Calculated properties

[HSE12s] BAl2P2As in No. 156: calculated band-gap energy = 1.66 eV
[DFT (PBEsol)] Cu2O in No. 74, +0.5% biaxial strain in the (010) plane: calculated band-gap energy = 0.00 eV; vs experiment: unstrained Cu2O (cuprite, Pn-3m): band gap 2.17 eV (single crystal, 1.2 K, optical absorption)
[r2SCANh] RbLiGeF6 in No. 149: calculated band-gap energy = 8.31 eV
[HSE06 hybrid DFT] Na2UF8 in No. 139: calculated band-gap energy = 4.88 eV
[LDA (VWN)] NiW in No. 221: calculated band-gap energy = 0.00 eV
[r2SCAN meta-GGA] Ti4CoCu8Al3 in No. 123, -0.8% biaxial strain in the (001) plane: calculated band-gap energy = 0.00 eV
[MN12-SX] VNbO5 in P4/nmm, +0.75% uniaxial strain along [100]: calculated band-gap energy = 3.08 eV
[DD-RSH-CAM] CsBrI6 in R-3m: calculated band-gap energy = 2.06 eV